Simulation summary

| compound | space group | system | functional | remark | volume [Å³ per atom] | measured |
|---|---|---|---|---|---|---|
| D019 Fe₃Ga | - | - | HISS | doubtful | 13.3 | Fe3Ga (Pm-3m): volume 12.67 Å³/atom (diffraction) |
| Mg₂Y | #191 | - | vdW-DF-cx | - | 25.8 | Mg2Y (P63/mmc): volume 25.65 Å³/atom (diffraction) |
| TaWCN | P-6m2 | - | SevenNet-0 (machine-learned potential) | - | 11.0 | - |
| As₂OSe₂ | #4 | - | rVV10 | - | 22.5 | - |
| Mo₂ZrCN₂ | #139 | - | r²SCAN | - | 11.0 | - |
| YAlN₂ | #156 | -1.5% uniaxial strain along [1-100] | LDA | - | 13.7 | - |
| GdLaON | #10 | - | r²SCAN | - | 16.3 | - |
| TiNbCN | P4mm | - | PBEsol | - | 10.2 | - |
| BaSrAuSb | #216 | - | r²SCAN | - | 33.1 | - |
| RuRhP | #216 | - | r2SCAN+SOC | - | 13.9 | - |
| In₂S | #12 | - | HSEsol | - | 24.8 | - |
| HfAgZn₂ | #216 | - | TM | - | 16.2 | - |
| CaGa3 | Pm-3m | - | HSEsol | - | 19.2 | - |
| Cd6HgSe3Te4 | R3m | - | r²SCAN | - | 32.5 | - |
| TaZrMn4 | F-43m | - | AM05 | - | 13.2 | - |
| SrAuIn₂Ge | #107 | -0.5% uniaxial strain along [110] | PBEsol | - | 24.0 | - |